crystal	space group	system	method	remark	result	experimental value
NaRhSe2	R-3m, #166	-	GGA-PBEsol	-	effective mass of electrons 0.25 m_0	-
PtPbBiO6	P312, #149	-	GGA-PBEsol	-	single-crystal elastic constant C33 73.99 GPa; single-crystal elastic constant C44 46.05 GPa; isotropic Poisson ratio (VRH) 0.283; longitudinal acoustic velocity (polycrystalline average) 3.902 km/s; isotropic aggregate VS 2.145 km/s; Debye temperature from elastic wave velocities 295.3 K	-
Sr2Au3Si	R-3m	-	HSE	-	density of electronic states g(E) within roughly 0.2 eV on either side of the Fermi level 0.345 states/eV per atom	-
CaIrRh	Imma, #74	-	MACE-MPA-0 (machine-learned potential)	-	wavenumber of the lowest-lying optical phonon at the Brillouin zone centre (negative if imaginary) 62.03 cm⁻¹	-
AlRh2Si	P4/mmm, #123	-	rSCAN	-	volume per atom 13.3 Å^3/atom	-
InSiTe2S	C2, #5	pressure: 0.5 GPa	HSE06+D3(BJ)	-	wavenumber of the lowest-lying optical phonon at the Brillouin zone centre (negative if imaginary) 36.49 cm⁻¹	-
Na2CsNbO4	I-42m, #121	-	HSE	-	volume per atom 18.2 Å^3/atom	-
Ba4AsSe2I	P2/m, #10	-	GGA-PBEsol	doubtful: the gap is so narrow that the bands may be inverted	effective mass of electrons 0.32 m_0	-
BaSnF4	Amm2, #38	-	GGA-PBEsol	-	formation energy -3.06 eV/atom	-
ordered Sn0.5Si0.5O2	C2221, #20	-	GGA-PBEsol	doubtful: two programs disagree under PBEsol	isotropic Poisson ratio (VRH) -0.033	-
LaRh2B2C	I4/mmm, #139	-	HSE	-	volume per atom 12.8 Å^3/atom	-
Y2AlN3	Immm, #71	-	HSE	-	computed Eg^dir 2.279 eV	-
MgCdZn2S4	R3m, #160	-	PET-MAD-S 1.6 (machine-learned potential)	-	volume per atom 21.7 Å^3/atom	-
AlIn5As6	P-31m, #162	-	GGA-PBEsol	-	volume per atom 22.1 Å^3/atom	-
Au2Cu2Sn	I4mm, #107	-	r²SCAN	-	formation energy 0.03 eV/atom	-
HgSnAs2	I-42d, #122	-	MACE-MPA-0 (machine-learned potential)	-	formation energy 0.01 eV/atom	-
ordered Sn0.0625Ge0.75Si0.1875	P3m1, #156	+3% biaxial strain parallel to (0001)	r²SCAN	-	volume per atom 24.1 Å^3/atom	-
Ca2CuZn3	R-3m	-	PET-MAD-S 1.6 (machine-learned potential)	-	single-crystal elastic constant C44 25.91 GPa; isotropic Poisson ratio (VRH) 0.296; longitudinal acoustic velocity (polycrystalline average) 4.262 km/s; isotropic aggregate VS 2.295 km/s; Debye temperature from elastic wave velocities 285.7 K	-
Zr3Ti3AgIn	R3, #146	-	TM	-	volume per atom 19.3 Å^3/atom	-
ZnMoO4	C2/c, #15	-	r²SCAN+D3(BJ)	-	volume per atom 11.2 Å^3/atom	ZnMoO4 (P-1): volume = 14.27 Å³/atom (diffraction)
MgZr2Ti	P4/mmm, #123	-	HSE	-	density of electronic states g(E) within roughly 0.2 eV on either side of the Fermi level 0.529 states/eV per atom; average vF 3.136 10⁵ m/s; modulus of rigidity (Hill average) 48.45 GPa; Young's modulus (Voigt–Reuss–Hill average) 120.0 GPa; single-crystal elastic constant C11 161.6 GPa; single-crystal elastic constant C12 35.28 GPa	-
ZrRhAl2	P4/mmm, #123	-	PET-MAD-S 1.6 (machine-learned potential)	-	formation energy -0.70 eV/atom	-
Cs6OTeS	P3m1, #156	-	r²SCAN	doubtful	reciprocal of the direction-averaged inverse hole effective mass 1.729 m_0	-
ZrTiCo2Cu2In2	P-4m2, #115	-	r²SCAN	-	wavenumber of the lowest-lying optical phonon at the Brillouin zone centre (negative if imaginary) 66.78 cm⁻¹	-